DFT results

compound & space group & system & method & remark & atomic volume [A^3/atom] & experiment \\
\hline
rhombohedral Li$_6$SbBi & R-3m, no. 166 & (0001) biaxial strain, ε = +0.5% & PBEsol & - & 17.9 & - \\
SiGe & Cm & +3% biaxial strain in the (001) plane & GFN1-xTB (tight binding) & - & 24.1 & - \\
monoclinic TiSiO$_4$ & C2, no. 5 & (010) biaxial strain, ε = +1% & PBEsol & - & 15.3 & - \\
tetragonal perovskite PbTiO$_3$ & - & (001) biaxial strain, ε = +3% & LDA & - & 12.3 & unstrained PbTiO3 (P4mm): volume 12.67 Å³/atom (158 K, diffraction) \\
TlCl & F-43m & - & r²SCAN+SOC & - & 44.9 & TlCl (Pm-3m): volume 29.68 Å³/atom (diffraction) \\
monoclinic NbWS$_4$ & Cm, no. 8 & [010] axis strained uniaxially by -3% & optB88-vdW & - & 18.7 & - \\
C15 NbCr2 & Fd-3m & - & SevenNet-l3i5 (machine-learned potential) & - & 14.0 & volume 14.13 Å³/atom (diffraction) \\
Ge5Si2C & P3m1 & +0.5% biaxial strain in the (0001) plane & PET-OMat-S (machine-learned potential) & - & 20.1 & - \\
trigonal CuSbCl$_2$I$_2$ & P3m1, no. 156 & under an applied pressure of 3 GPa & PBE+D4 & - & 25.9 & - \\
PbGeCSe & R3m & at 2 GPa & PET-MAD-S 1.6 (machine-learned potential) & - & 23.3 & - \\
monoclinic BiSbSeTe$_2$ & Cm, no. 8 & - & PBE+D3 & - & 31.7 & - \\
orthorhombic InAu$_2$Sb$_3$ & Imm2, no. 44 & - & r2SCAN & - & 28.0 & - \\
K2TaNbO6 & Fm-3m & - & PBE & - & 13.0 & - \\
rhombohedral AgCrSe$_2$ & R3m, no. 160 & antiferromagnetic order between adjacent (10-11) planes & PBEsol & - & 20.0 & AgCrSe2 (R3m): volume 20.66 Å³/atom (4 K, diffraction) \\
cubic Sr$_2$ZrTiO$_6$ & Fm-3m, no. 225 & [111] axis strained uniaxially by +3% & PET-OMat-S (machine-learned potential) & - & 13.5 & - \\
PdCo & R-3m & -0.75% biaxial strain in the (0001) plane & MEAM (force field) & not the ground state & 13.1 & - \\
TaRuIrCo & Pmmm & - & r2SCAN & - & 13.8 & - \\
spinel MgIn$_2$O$_4$ & Fd-3m, no. 227 & under an applied pressure of 10 GPa & CHGNet 0.3.0 (machine-learned potential) & - & 12.4 & - \\
orthorhombic SnSi$_2$O$_6$ & C222, no. 21 & - & PBEsol & - & 16.2 & - \\
orthorhombic Hf$_3$VCN$_3$ & Amm2, no. 38 & antiferromagnetic order between adjacent (001) planes & PBE & - & 11.2 & - \\
monoclinic HfSiO$_4$ & P2, no. 3 & - & SevenNet-l3i5+D3(BJ) (machine-learned potential) & - & 15.3 & HfSiO4 (I41/amd): volume 10.73 Å³/atom (diffraction) \\
Ir3Te5Se & Cm & - & r2SCAN & - & 23.4 & - \\
trigonal Ta$_3$Ti$_2$WN$_6$ & P3, no. 143 & - & PBE & - & 11.1 & - \\
rhombohedral ordered Ga$_{0.5}$Al$_{0.5}$Sb & R3m, no. 160 & [0001] axis strained uniaxially by -0.75% & LDA & - & 28.0 & - \\
trigonal ordered Ga$_{0.75}$In$_{0.25}$N & P3m1, no. 156 & - & PBEsol & - & 12.4 & - \\
orthorhombic AlB$_2$P$_3$ & Cmc2$_1$, no. 36 & under an applied pressure of 16 GPa & r2SCAN & - & 12.8 & - \\
ZrTi3O8 & P2/m & - & GFN1-xTB (tight binding) & - & 9.9 & - \\
tetragonal Sr$_2$MnCoO$_6$ & P4/mmm, no. 123 & (110) biaxial strain, ε = -0.5% & PBE & - & 11.2 & - \\
rhombohedral BiRuO$_3$ & R3c, no. 161 & (0001) biaxial strain, ε = +1% & PBE & - & 12.4 & - \\
half-Heusler YPtSb & - & - & PW91 & - & 24.1 & volume 23.05 Å³/atom (diffraction) \\
monoclinic Ga$_4$PAsSb$_2$ & Pm, no. 6 & [100] axis strained uniaxially by -1.2% & PBE+D3 & - & 25.7 & - \\
cubic CoTa$_2$ & Fm-3m, no. 225 & - & RPBE & - & 17.7 & CoTa2 (I4/mcm): volume 15.49 Å³/atom (diffraction) \\